Crystal	Symmetry	System	Theory	Remark	Result	expt.
SnCd3STe3	P3m1	+1.6% biaxial strain in the (11-20) plane	HSE06	-	volume per atom 34.6 A^3/atom	-
O2 Se2 Sr2 Zr1	I4/mmm	in the unit cell of Sr$_2$ZrO$_2$S$_2$	PBEsol	-	onset of the high-absorption region (α ≥ 10/μm) 2.429 eV; reflectivity at 589 nm 25.12 %; index of refraction at 589 nm 2.967; 589 nm extinction coefficient 0.338; index of refraction at 193 nm 2.409; 193 nm extinction coefficient 1.847	-
As1 Co1 Pd1	F$\bar{4}$3m	-	PET-OMat-S (machine-learned potential)	without LO-TO splitting	highest Γ-point phonon frequency 222 cm^-1	-
Mn1 Se4 Te1 Zn4	I$\bar{4}$	-	PBEsol+SOC	-	magnetic moment 0.50 μB/atom	-
Co2 Cu1 O4 Pt1	P2/c	-	MACE-MPA-0 (machine-learned potential)	-	volume per atom 10.6 A^3/atom	-
Cu3 Mn1 Ni3	I4mm	-	PBEsol	-	magnetic moment 0.62 μB/atom	-
NbMoGa6	P4/mmm	-	MACE-MPA-0 (machine-learned potential)	without LO-TO splitting	highest Γ-point phonon frequency 230 cm^-1	-
Nb4WMo3	I4/mmm	I4/mmm order with 42% unlike pairs	PET-MAD-S 1.6 (machine-learned potential)	-	formation energy -0.07 eV per atom	-
LiNbO3-type TiMnO$_3$	-	-	r2SCAN	not the ground state	volume per atom 10.7 A^3/atom	TiMnO3 (R-3): volume = 10.89 Å³/atom (diffraction)
N2 Ni3 Y3 Zn2	R$\bar{3}$m	-	HSE06	-	volume per atom 15.8 A^3/atom	-
Y2S2Te	P-3m1	-	PBEsol	-	formation energy -1.90 eV per atom	-
Cu7 Tl1	Fm$\bar{3}$m	-	GFN1-xTB (tight binding)	-	Voigt–Reuss–Hill shear modulus 14.69 GPa; E$_{Hill}$ 40.77 GPa; C11 74.41 GPa; C12 53.36 GPa; C44 18.37 GPa; polycrystalline Poisson's ratio ν (Hill average) 0.388	-
C$_6$H$_4$Br$_2$O$_2$Te	Pc	-	r²SCAN+D3(BJ)	-	directionally averaged hole effective mass (harmonic mean) 1.733 m0	-
GeF4	I-43m	at 3 GPa	HSE06+D3	-	onset of the high-absorption region (α ≥ 10/μm) 8.351 eV; reflectivity at 589 nm 2.493 %; index of refraction at 589 nm 1.375; 589 nm extinction coefficient 0.000; index of refraction at 193 nm 1.454; 193 nm extinction coefficient 0.000	-
F4 La2 S2 Sr1	I4/mmm	-	PBEsol	-	formation energy -3.43 eV per atom	-
Re1 V8	I4/mmm	-	HSE06	-	volume per atom 13.2 A^3/atom	-
C18H12N2O2	C2	at 4 GPa	HSE06+D3(BJ)	-	calculated minimum vertical band gap 3.544 eV	-
Ag4 Ca5 Pd1	P4/mmm	-0.5% strain applied along the [100] axis	r2SCAN	-	volume per atom 24.3 A^3/atom	-
Al1 O1 Zr2	P6$_3$/mmc	in the unit cell of Ti$_2$AlO	r²SCAN+rVV10	-	density of electronic states g(E) within roughly 0.2 eV on either side of the Fermi level 0.457 states/eV per atom	-
Ge9 Pb1	I$\bar{4}$m2	-	PBEsol	-	volume per atom 24.4 A^3/atom	-
S1 Se5 Te4 Zr5	P3m1	-	r²SCAN+D3(BJ)	-	crystal density 5.663 g/cm³; mean NN distance 2.743 angstrom; unit cell dimension a 3.838 angstrom; unit-cell edge length c 32.03 angstrom; average Zr-site bond length (6 nearest neighbors) 2.763 angstrom	-
As3 Ga1 Sb4 Se4 Te8	Pm	-	rev-vdW-DF2	-	volume per atom 28.4 A^3/atom	-
Ba1 O2 Zn1	P4/nmm	-	PBEsol+D3(BJ)	-	formation energy -2.13 eV per atom	-
GeSiC2	R3m	at 3 GPa	r²SCAN+rVV10	-	volume per atom 11.6 A^3/atom	-